Task: estimate the LDA result for wurtzite AlSb (P63mc) (+2.25% biaxial strain in the (0001) plane).
Answer: a 4.418 Å, c-axis length 7.041 Å, density ρ 4.150 g/cc, average nearest-neighbor distance 2.669 Å, shortest center-to-vertex distance in the Sb coordination polyhedron 2.669 Å and maximum distance from Sb to its first-shell neighbors 2.689 Å
Experiment gives unstrained AlSb (zincblende, F-43m) a density of 4.29 g/cm³ (300 K).

Q: What does PBE give for monoclinic ordered Ga0.875Al0.125P0.375As0.625 (Cm, #8) (uniaxially strained by +1.5% along [001])?
A: The a is 26.17 Å, the unit-cell edge length b is 3.985 Å, the c-axis length is 7.024 Å, the density ρ is 4.475 g/cc, the average nearest-neighbor distance is 2.429 Å and the shortest center-to-vertex distance in the As coordination polyhedron is 2.466 Å.

Task: estimate the PBE+U result for Ba3Cr2O5F2 (I4/mmm).
Answer: a 4.051 Å and c-axis length 22.03 Å

Task: estimate the rev-vdW-DF2 result for orthorhombic MgSnO2 (Amm2, #38).
Answer: a 3.133 Å, unit-cell edge length b 3.199 Å, c-axis length 11.11 Å, density ρ 5.219 g/cc and average nearest-neighbor distance 2.115 Å

Task: estimate the r2SCAN result for tetragonal TiWO5 (I4mm, #107) (at p = 12 GPa).
Answer: a 5.116 Å, c-axis length 8.529 Å, density ρ 4.637 g/cc, average nearest-neighbor distance 1.812 Å, shortest center-to-vertex distance in the Ti coordination polyhedron 1.800 Å and maximum distance from Ti to its first-shell neighbors 1.848 Å

Task: estimate the r2SCAN result for GaSe (I4/mcm) (+1.2% uniaxial strain along [110]).
Answer: a 7.827 Å, c-axis length 6.255 Å, density ρ 5.155 g/cc, average nearest-neighbor distance 2.603 Å, shortest center-to-vertex distance in the Ga coordination polyhedron 2.427 Å and maximum distance from Ga to its first-shell neighbors 3.319 Å
As measured, unstrained GaSe (phase not stated) has a density of 5.03 g/cm³ (298 K).

Q: What does PBEsol give for Au (gold) (at p = 8 GPa)?
A: The a is 4.025 Å, the density ρ is 20.06 g/cc, the average nearest-neighbor distance is 2.846 Å, the shortest center-to-vertex distance in the Au coordination polyhedron is 2.846 Å, the maximum distance from Au to its first-shell neighbors is 2.846 Å and the volumetric strain is -4.001 %.
As measured, Au (Fm-3m) at ambient pressure has a density of 19.32 g/cm³ (cast). As measured, Au (fcc, Fm-3m) at ambient pressure has a = 4.08 Å.

Task: estimate the PBE result for orthorhombic NiAl2 (Immm, #71) (-2.4% (001) biaxial strain).
Answer: a 3.083 Å, unit-cell edge length b 3.133 Å, c-axis length 8.253 Å, density ρ 4.693 g/cc, average nearest-neighbor distance 2.546 Å and shortest center-to-vertex distance in the Ni coordination polyhedron 2.546 Å

Task: estimate the PBE result for cubic LiRuIn2 (Fm-3m, #225).
Answer: a 6.522 Å, density ρ 8.083 g/cc and average nearest-neighbor distance 2.824 Å
In the lab, LiRuIn2 (Fm-3m) shows a = 6.439 Å (diffraction).

Task: estimate the PBEsol result for hexagonal close-packed zinc (uniaxially strained by +1% along [0001]).
Answer: a 2.607 Å, c-axis length 4.845 Å, density ρ 7.613 g/cc, average nearest-neighbor distance 2.607 Å, shortest center-to-vertex distance in the Zn coordination polyhedron 2.607 Å and maximum distance from Zn to its first-shell neighbors 2.852 Å
In experiments on unstrained Zn (hcp, P63/mmc), a = 2.665, c = 4.947 Å (298 K) and the density is 7.14 g/cm³ (293 K).

Q: What does PBEsol give for α-diniobium carbide (Pnma, #62) (uniaxially strained by +1.6% along [010])?
A: The a is 10.81 Å, the unit-cell edge length b is 3.117 Å, the c-axis length is 4.922 Å, the density ρ is 7.925 g/cc, the average nearest-neighbor distance is 2.175 Å and the shortest center-to-vertex distance in the Nb coordination polyhedron is 2.175 Å.
Experiment gives unstrained Nb2C (orthorhombic) a density of 7.85 g/cm³ (theoretical (fully dense)).

Q: What does PBEsol give for monoclinic hafnium oxide (uniaxially strained by -2% along [001])?
A: The a is 5.075 Å, the unit-cell edge length b is 5.191 Å, the c-axis length is 5.141 Å, the density ρ is 10.46 g/cc, the average nearest-neighbor distance is 2.065 Å and the shortest center-to-vertex distance in the Hf coordination polyhedron is 2.036 Å.
In the lab, HfO2 (P21/c) shows a = 5.116, b = 5.172, c = 5.295 Å (on the paper's own axes). In the lab, unstrained HfO2 (monoclinic, baddeleyite type, P21/c) shows a density of 10.108 g/cm³ (298 K, X-ray density).

Task: estimate the PBE result for hexagonal K5AgS3 (P-62m, #189) (+0.5% (0001) biaxial strain).
Answer: a 8.620 Å, c-axis length 4.735 Å, density ρ 2.177 g/cc, average nearest-neighbor distance 2.907 Å, shortest center-to-vertex distance in the S coordination polyhedron 2.532 Å and maximum distance from S to its first-shell neighbors 2.532 Å

Q: What does rev-vdW-DF2 give for orthorhombic InB7N8 (Amm2, #38) (at p = 1 GPa)?
A: The a is 2.592 Å, the unit-cell edge length b is 12.83 Å, the c-axis length is 9.358 Å, the density ρ is 3.229 g/cc, the average nearest-neighbor distance is 1.480 Å and the shortest center-to-vertex distance in the N coordination polyhedron is 1.348 Å.

Q: What does PBE+U give for ScMn3ZnO8 (P63mc)?
A: The a is 5.939 Å and the c-axis length is 9.469 Å.

Q: What does PBEsol give for tetragonal ordered AgGa0.5Al0.5S2 (I-4, #82)?
A: The a is 5.641 Å, the c-axis length is 10.47 Å, the density ρ is 4.395 g/cc, the average nearest-neighbor distance is 2.328 Å, the shortest center-to-vertex distance in the Ag coordination polyhedron is 2.504 Å and the maximum distance from Ag to its first-shell neighbors is 2.506 Å.

Q: What does PBEsol give for rhombohedral ordered Hf0.8Zr0.2N (R-3m, #166) (at p = 15 GPa)?
A: The a is 3.130 Å, the c-axis length is 38.51 Å, the density ρ is 13.34 g/cc, the average nearest-neighbor distance is 2.207 Å, the shortest center-to-vertex distance in the N coordination polyhedron is 2.190 Å and the maximum distance from N to its first-shell neighbors is 2.251 Å.

Task: estimate the PBEsol result for KLiBi2O6 (R32).
Answer: a 5.745 Å, c-axis length 14.27 Å, density ρ 6.841 g/cc, average nearest-neighbor distance 2.154 Å, shortest center-to-vertex distance in the K coordination polyhedron 2.477 Å and maximum distance from K to its first-shell neighbors 2.477 Å

Q: What does r2SCAN give for Ti4PtNi3Si4 (Pm) (+1.2% biaxial strain in the (001) plane)?
A: The a is 6.263 Å, the unit-cell edge length b is 3.720 Å, the c-axis length is 7.021 Å, the density ρ is 6.852 g/cc, the average nearest-neighbor distance is 2.413 Å and the shortest center-to-vertex distance in the Si coordination polyhedron is 2.272 Å.

Task: estimate the PBE result for tetragonal AuGaTe2 (P4/nmm, #129) (+3% (001) biaxial strain).
Answer: a 4.261 Å, c-axis length 11.47 Å, density ρ 8.323 g/cc, average nearest-neighbor distance 2.856 Å, shortest center-to-vertex distance in the Ga coordination polyhedron 2.859 Å and maximum distance from Ga to its first-shell neighbors 3.013 Å

Task: estimate the r2SCAN result for Ba4PbSn5O15 (P4/mmm).
Answer: a 4.125 Å, c-axis length 20.62 Å, density ρ 7.526 g/cc, average nearest-neighbor distance 2.229 Å, shortest center-to-vertex distance in the Ba coordination polyhedron 2.917 Å and maximum distance from Ba to its first-shell neighbors 2.926 Å

Q: What does PBE give for trigonal Nb3Mn8Al (P3m1, #156)?
A: The a is 4.765 Å, the c-axis length is 7.855 Å, the density ρ is 8.012 g/cc, the average nearest-neighbor distance is 2.471 Å, the shortest center-to-vertex distance in the Al coordination polyhedron is 2.765 Å and the maximum distance from Al to its first-shell neighbors is 2.903 Å.

Q: What does PBE give for Sr2PtTeO6 (I4/m) (at 2 GPa)?
A: The a is 5.730 Å, the c-axis length is 8.344 Å, the density ρ is 7.201 g/cc, the average nearest-neighbor distance is 2.177 Å, the shortest center-to-vertex distance in the Sr coordination polyhedron is 2.610 Å and the maximum distance from Sr to its first-shell neighbors is 2.865 Å.

Task: estimate the rev-vdW-DF2 result for rhombohedral Bi2O2Te (bismuth oxytelluride) (R3m, #160) (at p = 6 GPa).
Answer: a 3.815 Å, c-axis length 23.23 Å, density ρ 9.829 g/cc, average nearest-neighbor distance 2.536 Å, shortest center-to-vertex distance in the Te coordination polyhedron 2.944 Å and maximum distance from Te to its first-shell neighbors 2.944 Å

Q: What does PBEsol give for o-Ni4B3 (+1.6% (010) biaxial strain)?
A: The a is 12.00 Å, the unit-cell edge length b is 2.925 Å, the c-axis length is 6.596 Å, the density ρ is 7.667 g/cc, the average nearest-neighbor distance is 1.991 Å and the shortest center-to-vertex distance in the B coordination polyhedron is 1.776 Å.
In the lab, Ni4B3 (Pnma) shows a = 11.954, b = 2.982, c = 6.568 Å (diffraction, on the paper's own axes). In the lab, unstrained Ni4B3 (o-Ni4B3, orthorhombic, Pnma) shows a density of 7.55 g/cm³.

Q: What does PBE give for monoclinic B6AlSb7 (Cm, #8) (uniaxially strained by -1.2% along [100])?
A: The a is 16.56 Å, the unit-cell edge length b is 3.825 Å, the c-axis length is 9.400 Å, the density ρ is 5.667 g/cc, the average nearest-neighbor distance is 2.312 Å and the shortest center-to-vertex distance in the Sb coordination polyhedron is 2.288 Å.

Q: What does PBE give for orthorhombic Ti3VO8 (Immm, #71)?
A: The a is 5.889 Å, the unit-cell edge length b is 6.532 Å, the c-axis length is 6.562 Å, the density ρ is 4.244 g/cc, the average nearest-neighbor distance is 1.943 Å and the shortest center-to-vertex distance in the O coordination polyhedron is 1.925 Å.

Q: What does PBE give for trigonal Ga2AsBi (P3m1, #156) (uniaxially strained by -1% along [1-100])?
A: The a is 4.274 Å, the c-axis length is 7.119 Å, the density ρ is 6.199 g/cc, the average nearest-neighbor distance is 2.577 Å, the shortest center-to-vertex distance in the Ga coordination polyhedron is 2.516 Å and the maximum distance from Ga to its first-shell neighbors is 2.783 Å.

Q: What does PBEsol give for trigonal Ba3SrTa2O9 (P-3m1, #164) (+1.6% (11-20) biaxial strain)?
A: The a is 5.965 Å, the c-axis length is 7.743 Å, the density ρ is 7.094 g/cc, the average nearest-neighbor distance is 2.166 Å, the shortest center-to-vertex distance in the Sr coordination polyhedron is 2.393 Å and the maximum distance from Sr to its first-shell neighbors is 2.428 Å.
As measured, unstrained Ba3SrTa2O9 (P-3m1) has a = 5.95, c = 7.47 Å (powder).

Q: What does PBEsol give for ZrTi3V2N6 (Pmm2) (-1.6% biaxial strain in the (001) plane)?
A: The a is 2.943 Å, the unit-cell edge length b is 4.177 Å, the c-axis length is 9.080 Å, the density ρ is 6.259 g/cc, the average nearest-neighbor distance is 2.063 Å and the shortest center-to-vertex distance in the N coordination polyhedron is 2.014 Å.

Task: estimate the PBE result for CrVO4-type PVO4 (remark: not the ground state).
Answer: a 5.260 Å, unit-cell edge length b 7.893 Å, c-axis length 6.421 Å, density ρ 3.636 g/cc and average nearest-neighbor distance 1.615 Å
As measured, it has a = 5.232, b = 7.774, c = 6.285 Å (X-ray diffraction, on the paper's own axes).

Task: estimate the PBEsol result for Ga2AlP2Sb (Imm2) (-0.75% biaxial strain in the (001) plane).
Answer: a 3.981 Å, unit-cell edge length b 3.983 Å, c-axis length 17.15 Å, density ρ 4.278 g/cc, average nearest-neighbor distance 2.418 Å and shortest center-to-vertex distance in the Ga coordination polyhedron 2.385 Å